How well do first-principles methods describe hexagonal FeTe (P63/mmc)?

Volume: calculated: DFT-PBEsol 17.32 Å³/atom; MACE-MPA-0 (machine-learned potential) 18.5 Å³/atom; rev-vdW-DF2 18.04 Å³/atom; DFT (LDA) 17.01 Å³/atom; DFT-PBE 18.57 Å³/atom; CHGNet 0.3.0 (machine-learned potential) 18.39 Å³/atom; SevenNet-l3i5 (machine-learned potential) 18.48 Å³/atom; PBE+D2 18.28 Å³/atom; PET-OMat-S (machine-learned potential) 19.07 Å³/atom | lab: 17.67 Å³/atom (diffraction)
Lattice constant c: calculated: DFT-PBEsol 4.97 Å; DFT-PBE 5.064 Å; rev-vdW-DF2 5.032 Å | lab: 5.65 Å (NiAs type, composition may deviate from nominal); 5.66 Å (NiAs type (B8)); 5.651 Å (NiAs type, 298 K)
Lattice constant a: calculated: DFT-PBEsol 4.01 Å; DFT-PBE 4.116 Å; rev-vdW-DF2 4.069 Å | lab: 3.8 Å (NiAs type); 3.81 Å (NiAs type); 3.808 Å (NiAs type)